DFT results

beta-gallium(II) selenide, P = 0.5 GPa by evGW@r²SCAN -> theoretical band gap 2.2 eV [lab value: GaSe (P63/mmc) at ambient pressure: band gap = 1.98 eV (295 K, optical absorption)]
CaIn2Sb (C2/m) by r2SCAN (remark: doubtful: the k-mesh, or the interpolation on it, may be too coarse) -> lattice constant a 6.458 Å, lattice constant b 6.518 Å, lattice constant c 5.132 Å
Be2Sn2PAs3 (C2), +3% biaxial strain in the (001) plane by PBEsol -> lowest optical phonon at the zone centre (negative if imaginary) 82.27 cm⁻¹
ScCu2NiB (P4/mmm), with the lattice vectors of ScIr2NiB by r2SCAN -> net magnetic moment 0.0 μB per atom
Sc2Al2BiSb (I4mm) by PBEsol -> lowest optical phonon at the zone centre (negative if imaginary) 64.95 cm⁻¹
ZrSn3S6Se2 (C2/m) by PBEsol -> theoretical band gap 0.2 eV
cadmium telluride by PBEsol on HSE06 bands+SOC -> electron mobility at 300 K (mean over directions) 1179 cm²/(V s), electron mobility at 300 K (in the strained plane, on average) 1179 cm²/(V s), electron mobility at 300 K (normal to the strained plane) 1179 cm²/(V s), hole mobility at 300 K (mean over directions) 87.20 cm²/(V s), hole mobility at 300 K (in the strained plane, on average) 87.20 cm²/(V s), hole mobility at 300 K (normal to the strained plane) 87.20 cm²/(V s) [lab value: electron mobility = 1050 cm²/(V s) (zincblende, 300 K, high purity), hole mobility = 100 cm²/(V s) (maximum value)]
Rb2BaCd2O4 (C2/m) by OFR2 -> formation energy -1.5 eV per atom
In2B3Sb5 (R3m) by PET-OMAD-S (machine-learned potential) -> volume 23 Å³ per atom
Sn2GeSiO8 (C2/m) by LDA (VWN) -> theoretical smallest direct gap 1.524 eV
NiY2SiO6 (R-3) by PBEsol -> volume 10 Å³ per atom
SrZnSn (P63/mmc) by PET-OMAD-S (machine-learned potential) -> formation energy -0.5 eV per atom
VTa5Pt2 (P-4m2) by r2SCAN -> formation energy -0.5 eV per atom
Bi2ScAlO6 (R-3) by PBEsol -> elastic Debye temperature 447.0 K
MoZn2Al (P4/mmm) by r2SCAN -> volume 14 Å³ per atom
AgHg2AlTe4 (I-42m), P = 6 GPa by HSE06 -> lattice constant a 6.263 Å, lattice constant c 12.09 Å, density 7.325 g/cm³, mean distance to the nearest neighbour 2.620 Å, shortest distance from Hg to its first shell of neighbours 2.739 Å, longest distance from Hg to its first shell of neighbours 2.739 Å